Simulation summary

compound	symmetry	functional	result	observed
C10H11ClO4S	P2_1	r²SCAN+rVV10	Cl quadrupolar coupling magnitude 71.6 MHz; max. NQR freq. (Cl) 35.8 MHz	-
lithium calcium neptunium nitride (LiCa2NpN4)	I4/mmm	r2SCAN	Ca quadrupolar coupling magnitude 0.025 MHz; max. NQR freq. (Ca) 0.005 MHz	-
YRh4CuGa2 intermetallic	P4/mmm	r2SCAN	Cu quadrupolar coupling magnitude 5.66 MHz; max. NQR freq. (Cu) 2.83 MHz	-
SrNi2IrGa4	R-3m	r2SCAN	Ni quadrupolar coupling magnitude 5.25 MHz; max. NQR freq. (Ni) 2.63 MHz	-
C12H8CuN4S2	C2/c	r²SCAN+rVV10	S quadrupolar coupling magnitude 34.5 MHz; max. NQR freq. (S) 17.3 MHz	-
TiPd4Zn3 intermetallic	I4/mmm	r2SCAN	Pd quadrupolar coupling magnitude 36.2 MHz; max. NQR freq. (Pd) 9.83 MHz	-
Zr2Ti2In intermetallic	I4/mmm	r2SCAN	Ti quadrupolar coupling magnitude 0.832 MHz; max. NQR freq. (Ti) 0.178 MHz; main component Vzz of the EFG tensor at In -14.4 ×10²¹ V/m²; ηQ(In) 0.00; In quadrupolar coupling magnitude 269 MHz; max. NQR freq. (In) 44.8 MHz	-
Hf6RuIn2 intermetallic	P-62m	r2SCAN	In quadrupolar coupling magnitude 306 MHz; max. NQR freq. (In) 51.0 MHz	-
calcium lanthanum gallium germanide (CaLaGaGe)	Amm2	r2SCAN	La quadrupolar coupling magnitude 9.14 MHz; max. NQR freq. (La) 1.90 MHz; main component Vzz of the EFG tensor at Ga 5.94 ×10²¹ V/m²; ηQ(Ga) 0.60; Ga quadrupolar coupling magnitude 24.6 MHz; max. NQR freq. (Ga) 13.0 MHz	-
barium palladium antimonide (Ba6PdSb2)	P-62m	r²SCAN+rVV10	Sb quadrupolar coupling magnitude 21.1 MHz; max. NQR freq. (Sb) 6.33 MHz	-
GdNiBC	P4/nmm	r2SCAN	Ni quadrupolar coupling magnitude 11.0 MHz; max. NQR freq. (Ni) 5.49 MHz; main component Vzz of the EFG tensor at B -1.62 ×10²¹ V/m²; ηQ(B) 0.00; B quadrupolar coupling magnitude 1.59 MHz; max. NQR freq. (B) 0.796 MHz	-
barium strontium iron oxide (BaSrFe4O8)	P-31m	r²SCAN+U	Sr quadrupolar coupling magnitude 58.4 MHz; max. NQR freq. (Sr) 9.73 MHz; main component Vzz of the EFG tensor at Fe 1.29 ×10²¹ V/m²; ηQ(Fe) 0.00	-
lanthanum gallium oxide (LaGaO3)	Imma	r2SCAN	Ga quadrupolar coupling magnitude 2.32 MHz; max. NQR freq. (Ga) 1.16 MHz	LaGaO3 (Pnma): quadrupole coupling = 2 MHz (for Ga, for ⁶⁹Ga, by solid-state NMR, on a powder)
ScZr4Ti	P-1	r2SCAN	Ti quadrupolar coupling magnitude 10.2 MHz; max. NQR freq. (Ti) 1.98 MHz	-
Ta2Zn3Al	P63/mmc	r2SCAN	Zn quadrupolar coupling magnitude 8.89 MHz; max. NQR freq. (Zn) 2.60 MHz; main component Vzz of the EFG tensor at Al 1.63 ×10²¹ V/m²; ηQ(Al) 0.00; Al quadrupolar coupling magnitude 5.80 MHz; max. NQR freq. (Al) 1.74 MHz	-
ullmannite-type PdSbS	-	r2SCAN	S quadrupolar coupling magnitude 8.64 MHz; max. NQR freq. (S) 4.32 MHz	-